Computed values

With r2SCAN+rVV10, we obtain for a (100) slab of NiCo₂Si₆ (space group I4/mmm) (t_film = 5.6 Å) (remark: doubtful: it includes the strain energy of another functional's geometry) an E_surf of 2.0 J/m2.
With PBE, we obtain for a neutral Mg vacancy in LiMg3Ag4 (space group Im-3m) (32-atom cell, from the pure elements) (remark: doubtful) a defect formation enthalpy ΔH_f of 1.4 eV.
Calculations on the neutral v_B defect in AlGa₂BN₄ (space group Pm) (32-site supercell) with PBE0@PBE yield a calculated widest band gap in the vicinity of the Fermi level of 2.167 eV, a calculated occupied-unoccupied gap of 1.686 eV, a net μ_spin per cell of 2.999 μB and a largest atomic spin magnetic moment of 0.240 μB.
Calculations on the Hf_Zr defect in ZrZn₄Sb₂As₂ (space group P4/mmm) (on 1 of 4 sublattice sites) with PBEsol yield an energy of substitution of 0.4 eV.
With PBEsol, we obtain for orthorhombic tridymite (silica) (space group C222₁) an a-axis lattice constant of 5.001 Å, a lattice parameter b of 8.877 Å and a c lattice constant of 8.316 Å. Experiment gives SiO2 (C2221) a = 5.034, b = 8.755, c = 8.212 Å (diffraction, on the paper's own axes).
With LDA, we obtain for the (0001) surface of hcp Co (space group P63/mmc) (15.8 Å film) an E_vac − E_F of 4.4 eV. In the lab, it shows a work function of 5.1 eV (hcp, (0001) face, 300 K, photoemission).
Calculations on In₄Pd (space group Ccce) with LDA yield a near-Fermi-level density of states (DOS, window half-width ≈ 0.4 eV) of 0.493 states/eV per atom.
Calculations on Cl substituting for S (site 1 of 3) in SnGeS3Se (space group P1) (1 in 18) with r2SCAN yield an a-axis lattice constant of 5.946 Å, a lattice parameter b of 5.912 Å, a c lattice constant of 6.293 Å, an average nearest-neighbor distance at the 2-coordinate dopant site of 2.640 Å and a relative change in mean atomic volume of 1.586 %.
Calculations on InPS₄ (space group I-4) with LDA yield an a-axis lattice constant of 5.515 Å and a c lattice constant of 8.909 Å. Experimentally, it has a = 5.6 Å (tetragonal).
Calculations on a sheet of BiInTe3 (space group C2/m) (2 layers) with PBE0 (remark: doubtful: the cells may differ in a second way, such as a distortion that only some of them made, so their differences needn't come from the stated change) yield a calculated energy gap of 1.1 eV.
Calculations on the (10-10) surface of SiC (space group P63/mmc) (4.9 Å film) with PBE (remark: doubtful: the gap is so narrow that the bands may be crossed or inverted) yield a calculated E_g^dir of 0.496 eV. In experiments on bulk SiC (cubic, F-43m), the smallest direct gap is 6.0 eV (300 K).
With PBEsol, we obtain for cubic calcium titanate (space group Pm-3m) an ε_∞ (isotropic average) of 6.319. In experiments on CaTiO3 (Pnma), the electronic permittivity is 6 (from n squared).